crystal, symmetry, case, observed, method, E_vac − EF [eV]
tetragonal Mn₃Al₅ (114), "I4/mmm, #139", -, -, r2SCAN, 4.5
hexagonal Lu₄SnN₃ (10-10), "P6₃/mmc, #194", -, -, r2SCAN, 2.8
rock-salt InSe (331), -, -, "InSe (R3m): work function = 4.5 eV ((001) face, XPS secondary-electron cutoff)", RPBE, 4.0
ZrTaN2, P4/mmm, (110) surface, -, r2SCAN+rVV10, 2.6
orthorhombic Ni₇Ge₄ (130), "Cmcm, #63", no spin, -, r2SCAN, 5.0
orthorhombic Y₂GeAs (101), "Cmcm, #63", -, -, r2SCAN, 3.6
tetragonal Ti₂RhAl (101), "I4/mmm, #139", -, -, r2SCAN, 4.0
rhombohedral Sb₄S₃ (11-23), "R-3m, #166", -, -, r2SCAN+rVV10, 4.2
orthorhombic CeRuRh (112), "Imma, #74", -, -, r2SCAN, 3.5
orthorhombic Hf₃Pd₃Al₂ (112), "Cmcm, #63", -, -, r2SCAN, 4.2
CeB2C, R-3m, (01-12) surface, -, r2SCAN, 3.1
YSn2, Cmcm, (021) surface, -, PBEsol, 4.3
TaNb8, I4/mmm, (100) surface, -, r2SCAN, 3.6
rhombohedral CaCu₃Se₃ (10-11), "R-3, #148", -, -, r2SCAN, 5.2
Cu2Sb-type MnAlGe (110), -, -, -, r2SCAN, 4.1
hexagonal Lu₂CTe (0001), "P6₃/mmc, #194", -, -, r2SCAN+rVV10, 5.0
hexagonal Nb₅Ga₄ (11-22), "P6₃/mcm, #193", -, -, r2SCAN, 4.4
monoclinic PdGeSb (010), "P2₁/c, #14", -, -, RPBE, 4.4
hexagonal Mn₃Fe₂Si₃ (0001), "P6₃/mcm, #193", -, -, r2SCAN, 4.0
Sc, Fm-3m, (100) surface, Sc (P63/mmc): work function = 3.5 eV, r2SCAN, 2.8
orthorhombic Mg₈PdPt₂ (010), "Immm, #71", -, -, r2SCAN, 3.6
Ti2Si, P-62m, (10-10) surface, -, r2SCAN, 4.0
Ti2TcOs, Fm-3m, (221) surface, -, r2SCAN+rVV10, 4.1
monoclinic Ti₂Ta₂C₃ (001), "C2/m, #12", -, -, r2SCAN, 3.2
tetragonal Ti₄VSi₃ (321), "I4/mcm, #140", -, -, r2SCAN, 4.0
CoNiAs2, P-3m1, (10-10) surface, -, r2SCAN, 5.0
orthorhombic V₅Si₄ (021), "Pnma, #62", -, -, r2SCAN, 4.4
tetragonal K₄Ta₃O₁₀ (001), "I4/mmm, #139", -, -, r2SCAN, 4.5
hexagonal Lu₂CoAl₃ (21-30), "P6₃/mmc, #194", -, -, r2SCAN, 3.6
tetragonal ScCoC₂ (110), "P4/nmm, #129", no spin, -, r2SCAN, 3.7
hexagonal Zr₅CuSn₃ (0001), "P6₃/mcm, #193", -, -, r2SCAN, 3.4
Be, P63/mmc, (20-21) surface, Be (P63/mmc): work function = 5.08 eV, r2SCAN, 4.8